Computed values

| crystal | symmetry | system | theory | remark | result | observed |
|---|---|---|---|---|---|---|
| BaNi2Ge2 | I4/mmm | - | r2SCAN meta-GGA | - | volume 20 Å³/atom | - |
| K2LiInSb2 | Ibam | - | r²SCAN+rVV10 | - | formation energy -0.6 eV/atom | - |
| TaNiPt | I4mm | - | r2SCAN meta-GGA | - | shear modulus 78.6 GPa; Young's modulus 214 GPa | - |
| Zr3Bi | Pm-3m | - | DFT (PBE) | - | calculated band gap 0.0 eV | Zr3Bi (phase not stated): band gap 0 eV (a metal, no gap) |
| NpRu2Si2 | I4/mmm | - | r2SCAN meta-GGA | - | density 9.81 g/cm³; energy above competing phases -159 meV/atom; cohesive energy 6.12 eV/atom; states at Fermi level 0.51 per eV per atom | - |
| Hf14Bi | R-3 | - | a learned potential, at 300 K with vibrations, on a structure that the potential relaxed and DFT didn't | - | volume at 300 K with vibrations by a learned potential 22.67 Å³ per atom | - |
| cobalt carbodiimide | P6_3/mmc | - | r2SCAN meta-GGA | - | formation energy 0.1 eV/atom | - |
| CsGaSe3 | P2_1/c | spin polarization neglected | r²SCAN+rVV10 | - | formation energy -0.9 eV/atom | - |
| ErPdPt2 | P4/mmm | - | r2SCAN meta-GGA | - | formation energy -1.1 eV/atom | - |
| ordered V3Ga0.5Al0.5 | Pm-3 | - | DFT (PBE) | - | formation energy -0.2 eV/atom | - |
| Ba3Ag3Bi2Sb | P3m1 | - | HSE06 hybrid DFT | - | net magnetic moment 0.0 μB/atom | - |
| BaTe3 | P-421m | - | HSE06 hybrid DFT | - | calculated band gap 1.5 eV | - |
| Na2BaGeTe4 | I-42m | - | r²SCAN+rVV10 | - | calculated band gap 0.3 eV | - |
| CaLaV2O6 | Imm2 | - | r2SCAN meta-GGA | - | largest atomic moment 1.09 μB; magnetisation 0.00 T; size of the spin polarisation at Fermi level 0.0 %; lead of parallel spins over the best other order -22 meV per magnetic atom | - |
| NiCuAl2 | Cmmm | - | r2SCAN meta-GGA | - | volume 12 Å³/atom | - |
| Li5Mn3P4 | I-42m | - | r2SCAN meta-GGA | the magnetic order is undecided | net magnetic moment 0.3 μB/atom | - |
| Li2Hg3ZnO4 | Pmm2 | - | r2SCAN meta-GGA | - | volume 17 Å³/atom | - |
| sodium tantalate | Fd-3m | - | r²SCAN+rVV10 | - | formation energy -2.8 eV/atom | NaTaO3 (orthorhombic perovskite, Pnma): formation enthalpy -1378 kJ/mol (powder, 298 K, oxide melt solution calorimetry with thermochemical cycle) |
| YHfF7 | Cmcm | - | r2SCAN meta-GGA | - | formation energy -4.2 eV/atom | - |
| γ-cesium lead chloride | - | - | an optimally tuned hybrid with spin-orbit coupling | - | calculated band gap 3.1 eV | - |
| NiB | I4/mmm | - | PBEsol, harmonic | - | lowest optical phonon at Γ (negative if imaginary) by PBEsol 185 cm⁻¹; highest phonon at Γ without the LO shift by PBEsol 947 cm⁻¹; lowest phonon among the waves that double the cell (negative if imaginary) by PBEsol 3 cm⁻¹; most imaginary phonon (negative, or 0 if there is none) by PBEsol -39 cm⁻¹; top of the phonon spectrum by PBEsol 947 cm⁻¹ | - |
| Tl5O2I | P2_1/m | - | r²SCAN+rVV10 | - | density 9.23 g/cm³; energy above competing phases 38 meV/atom; cohesive energy 3.02 eV/atom | - |
| Ba2Ca3Sb3As | P6_3/mcm | - | r2SCAN meta-GGA | - | net magnetic moment 0.0 μB/atom | - |
| CaMgFe4P4 | P4/mmm | - | r²SCAN+rVV10 | - | formation energy -0.6 eV/atom | - |